With r2SCAN, we obtain for MnFe4Si3 (Im-3m) a largest atomic moment of 2.76 μB, a magnetisation of 0.42 T, a size of the spin polarisation at Fermi level of 100 % and a lead of parallel spins over the best other order of 61 meV per magnetic atom. Experimentally, MnFe4Si3 (alloy, P63/mcm) has a saturation moment per atom of 0.9523 μB (20 K, vibrating-sample magnetometry).
Calculations on SrV2O5 (Pmmn) with r2SCAN+U yield a largest atomic moment of 0.71 μB, a magnetisation of 0.00 T and a lead of parallel spins over the best other order of -16 meV per magnetic atom.
Calculations on TmCrO4 (I41/amd) with r2SCAN+U (remark: 4f moments left out) yield a largest atomic moment of 0.81 μB, a magnetisation of 0.15 T and a lead of parallel spins over the best other order of 5 meV per magnetic atom.
With r2SCAN+U+rVV10, we obtain for ZnFe2Cl8 (zinc iron chloride) (C2/m) a largest atomic moment of 4.04 μB, a magnetisation of 0.00 T and a lead of parallel spins over the best other order of -8 meV per magnetic atom.
With r2SCAN, we obtain for LaMnSi2 (Cmcm) a largest atomic moment of 3.50 μB, a magnetisation of 0.00 T, a size of the spin polarisation at Fermi level of 0.00 % and a lead of parallel spins over the best other order of -81 meV per magnetic atom. When it is measured, the ordered moment is 2.07 μB (for Mn, 2 K, neutron powder diffraction) and the saturation moment per atom is 0.45 μB (powder, 4.2 K, magnetisation extrapolated to infinite field).
With r2SCAN, we obtain for Mn2Ni (Immm) a largest atomic moment of 3.72 μB, a magnetisation of 0.00 T, a size of the spin polarisation at Fermi level of 0.00 % and a lead of parallel spins over the best other order of -138.3 meV per magnetic atom.
With r2SCAN+U, we obtain for Mn3MoO6 (manganese molybdenum oxide) (R-3) a largest atomic moment of 4.10 μB, a magnetisation of 0.50 T and a lead of parallel spins over the best other order of -7 meV per magnetic atom.
With r2SCAN, we obtain for intermetallic Fe3Co (P4/mmm) a largest atomic moment of 2.87 μB, a magnetisation of 2.49 T, a size of the spin polarisation at Fermi level of 17 % and a lead of parallel spins over the best other order of 220 meV per magnetic atom. Measurements on Fe3Co (phase not stated) find a saturation magnetisation of 2.504 T (298 K).
With r2SCAN+U, we obtain for Ti6VO12 (titanium vanadium oxide) (P1) a largest atomic moment of 1.49 μB, a magnetisation of 0.30 T and a lead of parallel spins over the best other order of 5 meV per magnetic atom.
Calculations on ZrCrSbO6 (P4_2nm) with r2SCAN+U yield a largest atomic moment of 2.46 μB, a magnetisation of 0.00 T and a lead of parallel spins over the best other order of -2 meV per magnetic atom.
With r2SCAN, we obtain for MnPd3Ge2 (manganese palladium germanide) (Pmc2_1) a largest atomic moment of 4.00 μB, a magnetisation of 0.51 T, a size of the spin polarisation at Fermi level of 24 % and a lead of parallel spins over the best other order of 8 meV per magnetic atom.
Calculations on LiMn3Cl8 (C2/m) with r2SCAN+rVV10 (remark: the magnetic order is undecided) yield a largest atomic moment of 4.30 μB, a magnetisation of 0.00 T and a lead of parallel spins over the best other order of -3 meV per magnetic atom.